DFT results

| formula | symmetry | system | theory | remark | result | experiment |
|---|---|---|---|---|---|---|
| triclinic In₄Bi₃SbS₄ | No. 1 | - | PET-OMat-S+D3(BJ) (machine-learned potential) | - | formation energy -0.3 eV atom⁻¹ | - |
| delta-AuSn | No. 194 | +1% uniaxial strain along [11-20] | LDA | - | calculated VBM–CBM gap 0.0 eV | unstrained AuSn (B8_1, P63/mmc): band gap = 0 eV (a metal, no gap) |
| WSTe | R3m | -1% biaxial strain in the (0001) plane | PET-MAD-S 1.6+D3(BJ) (machine-learned potential) | - | elastic strain energy 2.748 meV atom⁻¹; average in-plane stress (tensile positive) -2.156 GPa | - |
| Cs3TlF4 | R3m | - | LDA | - | formation energy -2.6 eV atom⁻¹ | - |
| tetragonal MnSi₂ | No. 123 | - | PBEsol | doubtful: differences from other cells or methods may come from unequal k-meshes, smearings or other settings; without LO-TO splitting | maximum zone-center phonon frequency (no LO-TO splitting) 479 1/cm | - |
| rhombohedral ZrTi₂VN₄ | No. 160 | - | HSE06 | doubtful: it includes the strain energy of another functional's geometry | formation energy -1.6 eV atom⁻¹ | - |
| eta-AuSn₄ | No. 68 | +0.8% uniaxial strain along [001] | HSE12+SOC | - | V/N 25 A^3/atom | unstrained AuSn4 (Aea2): volume = 24.84 Å³/atom (diffraction) |
| Hf4GaGeC2 | P-6m2 | - | r2SCAN | - | ab-plane electron-phonon resistivity at 300 K 21.04 μΩ·cm; ρc (phonon-limited, 300 K) 34.77 μΩ·cm; λ 0.396; mean free path of electrons at 300 K 7.620 nm | - |
| CaBr3 | P-1 | on the lattice of SrBr3 | PBEsol | without LO-TO splitting | maximum zone-center phonon frequency (no LO-TO splitting) 208 1/cm | - |
| Bi3S3O2 | I4/mmm | - | r2SCAN+D4 | - | calculated minimum direct band gap 0.571 eV | - |
| orthorhombic Y₂Ir₂In | No. 71 | - | HSE06 | without LO-TO splitting | maximum zone-center phonon frequency (no LO-TO splitting) 196 1/cm | - |
| tetragonal MgBeSi₂As₄ | No. 82 | - | PET-OMAD-S (machine-learned potential) | without LO-TO splitting | maximum zone-center phonon frequency (no LO-TO splitting) 489 1/cm | - |
| ilmenite-type TiNiO₃ | - | - | WC | not the ground state | magnetization M 0.4 μB per atom | saturation moment per atom = 0.446 μB (in a saturating field, 1.5 K, pulsed-field magnetisation) |
| rhombohedral Sn₂Ge₃SeTe₄ | No. 160 | - | rVV10 | - | calculated minimum direct band gap 0.610 eV | - |
| orthorhombic TiPt₂ | No. 71 | - | HSE06 | - | N(E) within ~0.2 eV of EF 0.366 states/eV per atom; Fermi velocity averaged over the Fermi surface 6.052 10⁵ m/s; G_Hill 87.36 GPa; VRH-averaged elastic modulus E 233.5 GPa; Voigt-Reuss-Hill Poisson ratio ν_VRH 0.336; longitudinal sound velocity vl (polycrystalline) 4.702 km/s | - |
| Ti2RuZn | P4/mmm | - | rev-vdW-DF2 | - | formation energy -0.5 eV atom⁻¹ | - |
| tetragonal NiRhCo₈ | No. 83 | - | PBEsol | - | N(E) within ~0.4 eV of EF 1.204 states/eV per atom; spin polarization near the Fermi level -50.00 %; G_Hill 109.9 GPa; VRH-averaged elastic modulus E 285.2 GPa; max. Γ phonon freq. (computed cell) 258.3 1/cm; maximum spin magnetic moment on a single atom 1.738 μ_B | - |
| trigonal KMgRhCl₆ | No. 149 | - | PBEsol | - | lowest optical phonon frequency at Γ (imaginary shown as negative) 67.01 1/cm; average high-frequency dielectric constant 3.238; isotropically averaged refractive index n(λ → ∞) 1.799; birefringence (ne − no) -0.215 | - |
| triclinic NbV₃Au₂ | No. 2 | - | r2SCAN | - | N(E) within ~0.4 eV of EF 0.926 states/eV per atom; max. Γ phonon freq. (computed cell) 283.6 1/cm | - |
| orthorhombic MoAlO₄ | No. 65 | on the lattice of MoInO4 | HSE06 | - | calculated VBM–CBM gap 2.0 eV | - |
| tetragonal W₂CuAl₅ | No. 123 | - | WC | - | N(E) within ~0.2 eV of EF 0.122 states/eV per atom | - |
| orthorhombic LaInSiSn | No. 47 | on the lattice of LaInGaSn | r2SCAN+SOC | doubtful | Fermi velocity averaged over the Fermi surface 7.268 10⁵ m/s | - |
| cubic AuInGe | No. 216 | - | r2SCAN | - | N(E) within ~0.2 eV of EF 0.323 states/eV per atom; Fermi velocity averaged over the Fermi surface 9.722 10⁵ m/s | - |
| orthorhombic Ca₂SiGeO₆ | No. 26 | - | MACE-MPA-0 (machine-learned potential) | - | formation energy -2.8 eV atom⁻¹ | - |
| BaZn2N2 | P-3m1 | - | HSE06 | - | ρ_calc 6.696 g/cc; average nearest-neighbour interatomic distance 2.290 angstrom; cell length a 3.601 angstrom; cell parameter along the c axis 6.538 angstrom; mean bond length between the Zn site and its 4 nearest neighbours 2.158 angstrom | - |
| tetragonal Zr₅Co | No. 123 | - | PBEsol | - | calculated VBM–CBM gap 0.0 eV | - |
| monoclinic Lu₄N₂TeSSe | No. 8 | - | r2SCAN | - | electron effective mass 0.56 m0 | - |
| hexagonal Ti₂NiPdGa₂ | No. 187 | at 12 GPa | HSE06 | - | calculated VBM–CBM gap 0.0 eV | - |
| AgAlO2 | P63/mmc | +3.38% shear strain between [11-20] and [0001] | DSH | - | calculated VBM–CBM gap 3.3 eV | unstrained AgAlO2 (β, cristobalite type): band gap = 2.95 eV |
| rhombohedral Rb₂KAu₃Bi₂ | No. 166 | - | HSE06 | - | calculated VBM–CBM gap 1.5 eV | - |
| CrVO4-type InPO₄ | No. 63 | - | r2SCAN | without LO-TO splitting | maximum zone-center phonon frequency (no LO-TO splitting) 1167 1/cm | - |
| tetragonal Ta₃TiMo₂ | No. 123 | - | MACE-MPA-0 (machine-learned potential) | - | V/N 17 A^3/atom | - |